{"compound": "HfSnGe₂O₈", "space_group": "No. 65", "method": "r2SCAN", "computed direct gap E_g,dir [eV]": 2.563}
{"compound": "CaICl", "space_group": "No. 12", "method": "vdW-DF3-opt1", "ΔH_f [eV/atom]": -2.32}
{"compound": "CaCdAl₈O₁₄", "space_group": "No. 5", "method": "LDA", "remark": "doubtful", "m_h* (harmonic average over directions) [m0]": 1.489}
{"compound": "orthorhombic PtGe", "system": "+3% (001) biaxial strain", "method": "HSE12s", "D(E) averaged from about 0.2 eV below to about 0.2 eV above E_F [states/eV per atom]": 0.205, "strain energy [meV/atom]": 21.42, "mean biaxial stress (tension positive) [GPa]": 6.600}
{"compound": "WRuCu₂", "space_group": "No. 38", "method": "HSE06", "mean atomic volume [Å3/atom]": 13.2}
{"compound": "HfTiN2O", "space_group": "I4mm", "method": "PBEsol", "remark": "doubtful", "CBM effective mass [m0]": 0.30}
{"compound": "cubic Na₂WO₄", "method": "LDA", "mean atomic volume [Å3/atom]": 12.8, "experimental value": "volume = 13.59 Å³/atom (298 K, diffraction)"}
{"compound": "HfAlC₂", "space_group": "No. 123", "method": "PBEsol", "ΔH_f [eV/atom]": -0.09}
{"compound": "LaTe₂", "space_group": "No. 12", "method": "r2SCAN", "softest optical mode frequency at q = 0 (negative if unstable) [1/cm]": 42.30}
{"compound": "WRuRhPt", "space_group": "Pmmm", "method": "r2SCAN-L", "D(E) averaged from about 0.2 eV below to about 0.2 eV above E_F [states/eV per atom]": 0.835, "mean magnitude of the group velocity on the Fermi surface [10⁵ m/s]": 3.558}
{"compound": "AgSbF₆", "space_group": "No. 148", "system": "under an applied pressure of 6 GPa", "method": "LDA", "mean atomic volume [Å3/atom]": 12.2, "experimental value": "AgSbF6 (Ia-3) at ambient pressure: volume = 14.93 Å³/atom (diffraction)"}
{"compound": "Cs2Rb2OAt2", "space_group": "I4/mmm", "method": "LDA", "remark": "doubtful", "m_h* (harmonic average over directions) [m0]": 1.429}
{"compound": "InAl₃P₃As", "space_group": "No. 160", "method": "HSE06", "computed bandgap [eV]": 1.89}
{"compound": "Li7TaO6", "space_group": "R3", "system": "-2.4% biaxial strain in the (0001) plane", "method": "HISS", "computed bandgap [eV]": 7.05}
{"compound": "Al₄PAs₂Sb", "space_group": "No. 111", "system": "+1.2% [110] uniaxial strain", "method": "PBEsol", "mean atomic volume [Å3/atom]": 23.9}
{"compound": "Cu₂ScAlSe₄", "space_group": "No. 121", "system": "under biaxial strain of +1.5% in the (001) plane, other dimensions fixed", "method": "Hartree-Fock", "strain energy [meV/atom]": 3.515, "mean biaxial stress (tension positive) [GPa]": 1.615}
{"compound": "SrPbFeBiO6", "space_group": "F-43m", "system": "on the lattice of SrPbFeNbO6", "method": "r2SCAN", "avg. NN distance r_NN [Å]": 2.129, "⟨d⟩ from the Bi site to its 6 NNs [Å]": 2.045}
{"compound": "Mg₂CdZnSeS₃", "space_group": "No. 8", "method": "r2SCAN", "average distance from Se to its 4 nearest neighbors [Å]": 2.548, "average distance from S to its 4 nearest neighbors [Å]": 2.452}
{"compound": "Ag₅Au", "space_group": "No. 47", "method": "LDA", "ΔH_f [eV/atom]": -0.03}
{"compound": "TaZr3CN3", "space_group": "P4mm", "method": "PET-OMat-S (machine-learned potential)", "remark": "without LO-TO splitting", "highest optical phonon frequency at Γ [1/cm]": 594}
{"compound": "BeHg₄SSe₄", "space_group": "No. 160", "method": "r2SCAN+SOC", "mean atomic volume [Å3/atom]": 26.0}
{"compound": "LaRuP", "space_group": "P63/mmc", "method": "SevenNet-0 (machine-learned potential)", "mean atomic volume [Å3/atom]": 20.6}
{"compound": "InGaSTe", "space_group": "No. 164", "method": "rVV10", "bulk elastic modulus [GPa]": 28}
{"compound": "Ti₃Al₂", "space_group": "No. 166", "method": "SCAN+rVV10", "net spin moment [μ_B/atom]": 0.31}
{"compound": "Zr₄GeSn₃", "space_group": "No. 215", "method": "PBEsol", "softest optical mode frequency at q = 0 (negative if unstable) [1/cm]": -42.06}
{"compound": "TiNbCN", "space_group": "No. 123", "system": "lattice parameters set to ZrNbCN values", "method": "BEEF-vdW", "remark": "without LO-TO splitting", "highest optical phonon frequency at Γ [1/cm]": 470}
{"compound": "Sr₆AsN", "space_group": "No. 12", "method": "LDA", "softest optical mode frequency at q = 0 (negative if unstable) [1/cm]": 53.32}
{"compound": "LiSrCuF₆", "space_group": "No. 149", "system": "+2.25% [11̄00] uniaxial strain", "method": "LDA", "maximum local spin moment [Bohr magnetons]": 1.036, "strain energy [meV/atom]": 0.820, "uniaxial stress (tension positive) [GPa]": 0.941}
{"compound": "Mg2Zn2STe2Se", "space_group": "Pm", "method": "r2SCAN", "CBM effective mass [m0]": 0.18}
{"compound": "V₄InGaC₂", "space_group": "No. 187", "method": "r2SCAN", "ab-plane electron-phonon resistivity at 300 K [micro-ohm cm]": 22.39, "ρ_ph(300 K) along c [micro-ohm cm]": 55.22, "dimensionless electron–phonon coupling λ_el-ph": 0.351, "electron MFP at 300 K [nm]": 5.004}
{"compound": "Pb₇CdTe₈", "space_group": "No. 47", "method": "GFN1-xTB (tight binding)", "mean atomic volume [Å3/atom]": 30.2}
{"compound": "ZrPtGe", "space_group": "No. 216", "method": "HSE06", "remark": "doubtful: it includes the strain energy of another functional's geometry", "ΔH_f [eV/atom]": -1.21}